Simulation summary

Co₄CdInGe₄ (space group C2/m) by DFT (PBEsol) → average DOS within approximately ±0.4 eV of the Fermi level 0.696 states/eV per atom, isotropic shear modulus μ (Hill approximation) 44.21 GPa, E_Hill 119.5 GPa, max. Γ phonon freq. (computed cell) 320.4 1/cm, Hill-averaged Poisson ratio 0.351, longitudinal sound speed in the polycrystalline material 4.772 km/s
Zr₂MoWGe₄Si₄ (space group C222) by HSE06 hybrid DFT → average DOS within approximately ±0.4 eV of the Fermi level 0.181 states/eV per atom, isotropic shear modulus μ (Hill approximation) 107.2 GPa, E_Hill 257.5 GPa, Hill-averaged Poisson ratio 0.201, longitudinal sound speed in the polycrystalline material 6.132 km/s, aggregate shear-wave velocity VS 3.753 km/s
AgAuGe₂Se₂S₄ (space group Cm) by HSE06+D3(BJ) → average DOS within approximately ±0.4 eV of the Fermi level 0.282 states/eV per atom
BaPd₂Sn₂ (space group P1̄) by r2SCAN meta-GGA (remark: doubtful) → average DOS within approximately ±0.4 eV of the Fermi level 0.455 states/eV per atom
Hf2ZrS2Se2Te2 (space group C2/m) by r²SCAN+D3(BJ) → average DOS within approximately ±0.4 eV of the Fermi level 0.141 states/eV per atom, max. Γ phonon freq. (computed cell) 316.2 1/cm, Hf₃S₂Se₂Te₂–Zr₃S₂Se₂Te₂ mixing energy (C2/m endmembers as reference) -7.426 meV/atom
Sc6CoNi3Zn2 (space group I4mm), +1.6% biaxial strain in the (001) plane by r2SCAN meta-GGA → average DOS within approximately ±0.4 eV of the Fermi level 0.645 states/eV per atom, elastic strain energy 4.950 meV/atom, mean in-plane normal stress in the tension-positive convention 2.970 GPa
Ba2NaIn (space group Immm) by BEEF-vdW → average DOS within approximately ±0.4 eV of the Fermi level 1.003 states/eV per atom
NiAs-type PtSn (space group P63/mmc) by HSE06 hybrid DFT → average DOS within approximately ±0.4 eV of the Fermi level 0.316 states/eV per atom
germanium diphosphide (space group Pa3̄), P = 16 GPa by LDA+SOC → average DOS within approximately ±0.4 eV of the Fermi level 0.194 states/eV per atom
Hf₃ZrRh₂ (space group P4mm) by HISS → average DOS within approximately ±0.4 eV of the Fermi level 0.491 states/eV per atom
Ag₄Pb₂S₂Te₃Se (space group P1) by vdW-DF2 → average DOS within approximately ±0.4 eV of the Fermi level 0.792 states/eV per atom
CV₂ (space group P3̄m1) by HSEsol → average DOS within approximately ±0.4 eV of the Fermi level 0.335 states/eV per atom
CrCuSe4 (space group P2/m) by GAM → average DOS within approximately ±0.4 eV of the Fermi level 0.337 states/eV per atom, largest single-site spin moment (m_max) 3.407 Bohr magnetons
La₂Lu₂PSbBi₂ (space group P2/m) by r2SCAN meta-GGA → average DOS within approximately ±0.4 eV of the Fermi level 0.148 states/eV per atom, max. Γ phonon freq. (computed cell) 230.7 1/cm
RuPd₂PtGe₂ (space group P4̄m2) by DFT-LDA → average DOS within approximately ±0.4 eV of the Fermi level 0.724 states/eV per atom
YScSe2 (space group Cm) by r2SCAN meta-GGA → average DOS within approximately ±0.4 eV of the Fermi level 0.435 states/eV per atom
YMn₂Si₂ (space group Fmmm) by HISS → average DOS within approximately ±0.4 eV of the Fermi level 0.230 states/eV per atom, electron spin polarization in an energy window around EF -27.90 %, largest single-site spin moment (m_max) 4.199 Bohr magnetons; vs expt.: YMn2Si2 (I4/mmm): ordered moment = 2.4 μB (for Mn, 80 K, neutron powder diffraction)
Ta₂Ni₄Al₃Ga₃ (space group I4/mmm) by DFT (PBEsol) → average DOS within approximately ±0.4 eV of the Fermi level 0.431 states/eV per atom, isotropic shear modulus μ (Hill approximation) 68.49 GPa, E_Hill 181.7 GPa, elastic stiffness coefficient c11 261.6 GPa, elastic stiffness coefficient c12 117.0 GPa, elastic stiffness coefficient c13 157.5 GPa
SiS2F5 (space group C2/m) by HSE06+D3(BJ) → average DOS within approximately ±0.4 eV of the Fermi level 0.103 states/eV per atom, max. Γ phonon freq. (computed cell) 814.6 1/cm
Zr₂VTa (space group R3̄m) by r2SCAN meta-GGA (remark: not the ground state) → average DOS within approximately ±0.4 eV of the Fermi level 1.384 states/eV per atom, electron spin polarization in an energy window around EF -0.56 %, largest single-site spin moment (m_max) 2.425 Bohr magnetons
PtAu₃ (space group P4/mmm) by r2SCAN meta-GGA → average DOS within approximately ±0.4 eV of the Fermi level 0.410 states/eV per atom
zirconium monosulfide (space group P4/nmm) by GFN1-xTB (tight binding) → average DOS within approximately ±0.4 eV of the Fermi level 3.296 states/eV per atom
iron cyanamide (space group P6̄m2) by DFT (PBEsol) → average DOS within approximately ±0.4 eV of the Fermi level 0.484 states/eV per atom, largest single-site spin moment (m_max) 3.213 Bohr magnetons
Ag₄Ni (space group Fmmm) by DFT (PBEsol) → average DOS within approximately ±0.4 eV of the Fermi level 0.704 states/eV per atom, max. Γ phonon freq. (computed cell) 222.2 1/cm